Simulation summary

Cr2In [I4/mmm]
functional: LAK
mean atomic volume: 15 Å³/atom

Nb8Al2C3N3 [P-3m1], uniaxial strain ∥ [0001]: +0.75%
functional: MACE-MPA-0 (machine-learned potential)
mean atomic volume: 13 Å³/atom

YPt2Si2 [P4/nmm]
functional: DFT (PBE)
mean atomic volume: 17 Å³/atom

TaNbCN [Pmm2], biaxial ε∥ = -1.2%, (010) plane
functional: PET-OMat-S (machine-learned potential)
mean atomic volume: 11 Å³/atom

Re2OsB2 [P4/mbm]
functional: SevenNet-0 (machine-learned potential)
mean atomic volume: 11 Å³/atom

wurtzite InSb [P63mc], biaxial ε∥ = +1%, (10-10) plane
functional: PET-MAD-S 1.6 (machine-learned potential)
mean atomic volume: 35 Å³/atom
observed: unstrained InSb (F-43m): volume 34.12 Å³/atom (diffraction)

BaCu3Ga4 [P4/mmm], +1.5% biaxial strain in the (001) plane
functional: PET-OMat-S (machine-learned potential)
mean atomic volume: 20 Å³/atom

ordered Hf0.5Ti0.5O2 [I-4m2], uniaxial strain ∥ [001]: -1%
functional: DFT (PBEsol)
mean atomic volume: 13 Å³/atom

B2 IrAl
functional: DFT (PBEsol)
mean atomic volume: 13 Å³/atom

WReO6 [P4/mmm]
functional: DFT (PBE)
mean atomic volume: 14 Å³/atom

Cd3S2Te [P3m1]
functional: DFT-LDA
mean atomic volume: 27 Å³/atom

Li2BiCl5 [I4/m]
functional: SevenNet-l3i5 (machine-learned potential)
mean atomic volume: 26 Å³/atom